First-principles data

Crystal  Symmetry  Case  Functional  Remark  Result  measured
silver nitrate (AgNO3)  R-3c, No. 167  neutral v_N, 30-atom cell  HSE03  -  calculated widest gap in the density of states around EF 2.512 eV; calculated E_LUMO − E_HOMO 2.512 eV; net spin magnetisation per cell 1 μB; largest on-site spin moment 0.323 μB  -
Ta7Cr6  R-3m, No. 166  -  HSEsol  -  D(E) averaged from about 0.4 eV below to about 0.4 eV above EF 0.534 states/eV per atom  -
ordered W0.5Mo0.5STe  Pmm2, No. 25  Fe_Mo (10-fold site), 1 in 4  DFT-HSE06  -  calculated widest gap in the density of states around EF 0.874 eV; calculated E_LUMO − E_HOMO 0.874 eV  -
Sc5Sb4Te  I4/mmm, No. 139  -  DFT-r2SCAN  -  V/N 25.5 Å³/atom  -
MgAc2O4  I4/mmm  -  DFT-r2SCAN  -  lattice constant a 3.954 Å; lattice constant c 13.14 Å  -
Ge5Si  P21/m  -  MS1  doubtful: it includes the strain energy of another functional's geometry  formation enthalpy 0.02 eV/atom  -
NbMnIrAl(110)  F-43m, No. 216  8.6 Å film  DFT-HSE06  -  VBM depth below vacuum 4.92 eV  -
Y2Ir3AuSi4  C222, No. 21  neutral Si_Au, 40-atom cell, from the pure elements  DFT-r2SCAN  -  formation energy E_f 0.33 eV  -
Cd2ZnWO6  P21/c, No. 14  -  DFT-r2SCAN  -  hole conductivity effective mass (directional harmonic mean) 0.730 m_e  -
Sc8C3Se3O  R-3m, No. 166  neutral O_i, 30-atom cell  DFT (LDA)  -  D(E) averaged from about 0.4 eV below to about 0.4 eV above EF 0.345 states/eV per atom  -
MgPtAs  F-43m, No. 216  -  DFT-r2SCAN  -  lattice constant a 6.060 Å; ρ_calc 8.785 g/cc; ⟨dNN⟩ 2.624 Å; shortest interatomic distance 2.624 Å  -
2H-tungsten ditelluride  P63/mmc, No. 194  neutral W_i, 24-atom cell, Te-rich  optB88-vdW  doubtful: it includes the strain energy of another functional's geometry  formation energy E_f 3.78 eV  -
LaIrIn4(001)  Pmma, No. 51  7.4 Å film  DFT-r2SCAN  -  ⟨dNN⟩ 2.877 Å; slab thickness between the outermost nuclei 5.376 Å; shortest interatomic distance 2.633 Å  -
Ca2Pd3Pt3Al4  Cmmm, No. 65  -  SevenNet-0 (machine-learned potential)  -  Hill shear modulus 39.62 GPa; Young's modulus (Voigt–Reuss–Hill average) 107.2 GPa; highest Gamma-point phonon wavenumber of the calculated cell 361.9 cm-1; Poisson's ratio νH in the Hill approximation 0.353; longitudinal sound speed in the polycrystalline material 4.562 km s⁻¹; shear sound speed (polycrystalline) 2.173 km s⁻¹  -
YTl2InBr6  R3  Cd substituting for Tl (site 2 of 2), 1 in 6  SevenNet-l3i5 (machine-learned potential)  -  ΔE_sub 1.28 eV  -
platinum monoboride (PtB)  -  slab cut parallel to the (11-20) plane, about 9 Å thick, with Pd for the outermost Pt  DFT-HSE06  -  work function Φ 4.67 eV  -
SrCaGe  F-43m, No. 216  -  PBEsol+D3(BJ)  -  electron band mass 0.15 m_e  -
MoTe2  -  sheet  optB86b-vdW  -  formation enthalpy -0.16 eV/atom  -
ordered PbSe0.4Te0.6(100)  I4/mmm, No. 139  4.5 Å film  HSE12  doubtful: it includes the strain energy of another functional's geometry  surface energy 0.16 J/m²  -
FeSi-type RuSi  P213  -  revPBE0  -  calculated widest gap in the density of states around EF 1.583 eV; calculated E_LUMO − E_HOMO 1.583 eV  band gap 0.31 eV (activated resistivity)
delta-AuSn  -  Y_Sn, 25% Y  optB88-vdW  -  D(E) averaged from about 0.4 eV below to about 0.4 eV above EF 0.445 states/eV per atom  -
ordered Sn0.25Si0.25Ge0.5C  I212121, No. 24  -  DFT-HSE06  -  V/N 12.3 Å³/atom  -
V2RhPt  Cmmm, No. 65  neutral Va_V, 32-atom cell, from the pure elements  DFT-PBEsol  -  formation energy E_f 2.67 eV  -
SnTe5(100)  P2/m, No. 10  16.4 Å film  optPBE-vdW  -  work function Φ 5.26 eV  -